crystal, space group, case, functional, remark, highest zone-center phonon frequency [cm⁻¹], lab value
ZrTiPt2Cu2In2, P-4m2, -, r2SCAN meta-GGA, without LO-TO splitting, 225, -
rhombohedral AuBr6Cs, R-3, -, r2SCAN+D3(BJ)-ATM, without LO-TO splitting, 220, -
cubic Ga2OSc6, Fm-3m, -, DFT (PBEsol), without LO-TO splitting, 474, -
zinc-blende GaSb, F-43m, +2.4% shear strain between [001] and [110], DFT (PBEsol), without LO-TO splitting, 222, "GaSb (F-43m): highest zone-centre phonon 226 cm⁻¹ (by Raman scattering, on a bulk sample)"
trigonal K2Mg2O7Si2, P-31m, at 1.5 GPa, HSE06 hybrid DFT, without LO-TO splitting, 948, -
trigonal As2CaLaPd2, P-3m1, "+3.6% uniaxial strain along [11-20], other dimensions held", PET-OMat-S (machine-learned potential), without LO-TO splitting, 188, -
WZ AlAs, -, -, DFT (PBEsol), without LO-TO splitting, 357, "AlAs (zinc blende, F-43m): highest zone-centre phonon 363 cm⁻¹ (Raman)"
trigonal As2CaO6, P-31m, -, PET-OMAD-S (machine-learned potential), without LO-TO splitting, 723, -
orthorhombic Au2F5OP, Imm2, on the lattice of Ag2POF5, DFT (PBEsol), without LO-TO splitting, 818, -
hexagonal LaSiZn, P-6m2, -, DFT (PBEsol), without LO-TO splitting, 326, -
hexagonal BrCdHO, P63mc, +4.5% biaxial strain in the (0001) plane, r2SCAN meta-GGA, without LO-TO splitting, 3712, -
TiRhAs, P-62m, -, DFT (PBEsol), without LO-TO splitting, 277, -
monoclinic CdCsNaO2, C2/m, -, MACE-MPA-0 (machine-learned potential), without LO-TO splitting, 436, -
tetragonal AsPd5Tl, P4/mmm, on the lattice of CdPd5As, HSE06 hybrid DFT, without LO-TO splitting, 240, -
tetragonal CN2Ti4, I4/mmm, -, PET-OMat-S (machine-learned potential), without LO-TO splitting, 731, -
orthorhombic AlF4Li, Cmmm, -, DFT (PBEsol), without LO-TO splitting, 683, -
TiNbSe4, P2/m, "+2% biaxial strain in the (001) plane, other dimensions held", rVV10, without LO-TO splitting, 276, -
Hf2CrMn3, R-3m, "+1.5% uniaxial strain along [1-100], other dimensions held", r2SCAN meta-GGA, doubtful; without LO-TO splitting, 337, -
Ag4IrCu, I422, -, PET-OMat-S (machine-learned potential), without LO-TO splitting, 268, -
tetragonal Ag4CuRh, I422, on the lattice of Mg4RhCu, MACE-MPA-0 (machine-learned potential), without LO-TO splitting, 196, -
tetragonal Hf3Si2, P4/mbm, -, PET-OMat-S (machine-learned potential), without LO-TO splitting, 404, -
L21 Fe2GaMn, Fm-3m, -, DFT (PBEsol), not the ground state; without LO-TO splitting, 288, -
MgCu4Al, F-43m, on the lattice of MgCu4In, r2SCAN meta-GGA, without LO-TO splitting, 307, -
tetragonal CeO4Sn, P4/mmm, "-4.5% biaxial strain in the (001) plane, other dimensions held", rVV10+U+SOC, without LO-TO splitting, 638, -